First-principles data

According to r2SCAN, fluorite-type nickel disilicide(3 1 1) surface (4.9 Å film) has an average nearest-neighbor distance ⟨dNN⟩ of 2.284 Å, a distance between the top and bottom atomic planes of the slab of 3.836 Å and a smallest interatomic separation of 2.252 Å.

At the PBEsol level, a slab model of the (0001) surface of Sc4Ir2Si (about 15 Å thick (on the ordered crystal's own axes)) shows a length of lattice vector a of 4.504 Å, an average nearest-neighbor distance ⟨dNN⟩ of 2.707 Å and a z_max − z_min of the atomic positions of 12.85 Å.

At the MACE-MPA-0 (machine-learned potential) level, CsRb3C4O4 [Amm2] shows a ΔHf of -0.9 eV per atom.

At the PBEsol level, the (111) surface of AuCu3-type UPb3 [Pm-3m] (10.9 Å film) (remark: not the ground state; doubtful) shows a WF of 3.8 eV.

According to r2SCAN, the point defect Mo(Al) (next to 6 Al and 6 Co) in Co2Al5 [P63/mmc] (1 in 20) has a substitution energy E_sub of 1.7 eV.

According to r2SCAN, the point defect Cu(Zn) (10-fold site) in LaNi4Zn8 [C2/m] (1 in 16) has a density of states within about 0.4 eV of the Fermi energy of 0.526 states/eV per atom.

According to r2SCAN, Ga substituting for Co (site 2 of 2) in Co3Ni [I4/mmm] (1 in 24) has a substitution energy E_sub of -0.3 eV.

At the WC level, the point defect Sr(Mo) in bcc molybdenum (6.25% Sr) shows a density of states within about 0.4 eV of the Fermi energy of 0.657 states/eV per atom.

At the r²SCAN+rVV10 level, the point defect V(Ru)^× (next to 2 Al, 3 Ni, 3 Ru and 6 Ti) in Ti2Ru2NiAl [P3m1] (36-atom cell, from the pure elements) shows a formation enthalpy of 2.2 eV.

At the HSE06+D3(BJ) level, the point defect S(Se) (next to 2 Ir and 1 Ni) in IrNiSe4 [C2/m] (1 in 24) shows a substitution energy E_sub of -0.2 eV.

According to r2SCAN, Fe3Co2Ni(1 1 0) surface [P4mm] (6.9 Å film) has a density of states within about 0.2 eV of the Fermi energy of 0.875 states/eV per atom, a spin polarisation in the vicinity of the Fermi level of -67.05 % and a largest local magnetic moment (spin contribution) of 3.085 Bohr magnetons.

At the r2SCAN level, Sr5Se4Te(1 0 0) surface [I4/m] (14.9 Å film) shows an E_surf of 0.5 J/m^2.

At the BEEF-vdW level, SiGeBi2Te6 [P31m] shows an average volume per atom of 37 A^3/atom.

At the PET-MAD-S 1.6 (machine-learned potential) level, Ag2Sn3Se8(1 1 0) surface [C2/m] (13.0 Å film) shows an E_surf of 0.1 J/m^2.

At the r2SCAN level, the (100) surface of CoPd3Ni4 [I4/mmm] (7.4 Å film) shows a WF of 4.8 eV.

At the PET-MAD-S 1.6 (machine-learned potential) level, Ga4NAs2Sb [Fmm2] shows an average volume per atom of 20 A^3/atom.

At the SevenNet-0 (machine-learned potential) level, Ge2N2S [Cmc21] shows a Debye temperature from elastic constants of 396.7 K.

At the HSE06 level, the point defect V(Pd)^× in Mg2PdBi [P4/mmm] (32-atom cell) shows a density of states within about 0.4 eV of the Fermi energy of 0.304 states/eV per atom.

At the rVV10 level, I substituting for Se (site 6 of 7) in Hf3Zr2Se7Te3 [P3m1] (1 in 21) shows a substitution energy E_sub of 0.3 eV.

At the HSE06 level, the point defect V(O)^× in CaPdO3 [P6322] (30-atom cell) shows a calculated largest spacing between adjacent energy levels near the Fermi level of 1.595 eV and a calculated energy gap between occupied and unoccupied states of 1.595 eV.

According to HSE06, EuRu2Si2 [I4/mmm] has a total magnetic moment per atom of 1.4 μ_B/atom.

At the SG4 level, Mg9Zr3ZnCu23 [P31m] shows a density of states within about 0.4 eV of the Fermi energy of 0.423 states/eV per atom.

At the rVV10 level, a sheet of SiTe [Cmc21] (3 layers) shows a cleaving energy of 0.4 J/m^2.

At the r²SCAN+rVV10 level, the point defect Fe(Al) (site 2 of 2) in In3AlAs4 [Cm] (1 in 6) shows a net spin magnetic moment per cell of 5 Bohr magnetons and a largest local magnetic moment (spin contribution) of 3.653 Bohr magnetons.

According to r2SCAN, Ag substituting for V in scheelite-type LuVO4 [I41/a] (1 in 4) has a lattice parameter c of 10.81 Å, an average distance from the impurity site to the 4 nearest atoms of 1.966 Å and a ΔV_atom/V_atom of 0.468 %.

At the MEAM (force field) level, Cr4Ni [Fmmm] shows an average volume per atom of 12 A^3/atom.

At the mBEEF level, Hf4ZrS5Se5 [Cm] shows a hole effective mass mh* harmonically averaged over directions of 0.340 m_e.

According to PBEsol, the point defect Ga(C)^× in Hf2GaC [R3m] (28-atom cell) has a density of states within about 0.4 eV of the Fermi energy of 0.429 states/eV per atom.

According to v2-sregTM, CoNiAs(0 1 0) surface [Pnma] (3.5 Å film) has a density of states within about 0.2 eV of the Fermi energy of 0.894 states/eV per atom, a spin polarisation in the vicinity of the Fermi level of -20.34 % and a largest local magnetic moment (spin contribution) of 1.455 Bohr magnetons.

In the lab, Ag (P63/mmc) shows a = 2.886, c = 10 Å (diffraction). At the r2SCAN level, 4H hexagonal silver shows a length of lattice vector a of 2.905 Å and a lattice parameter c of 9.478 Å.

According to B1WC, MgZnAg4Si2S8 [Amm2] (remark: doubtful: it includes the strain energy of another functional's geometry) has an enthalpy of mixing ΔH_mix from the I-42m end members MgAg2SiS4 and ZnAg2SiS4 of 3.247 meV/atom.

At the LDA level, Ta2Pt(1 0 1) surface [I4/mcm] (12.0 Å film) shows a calculated band-gap energy of 0.0 eV.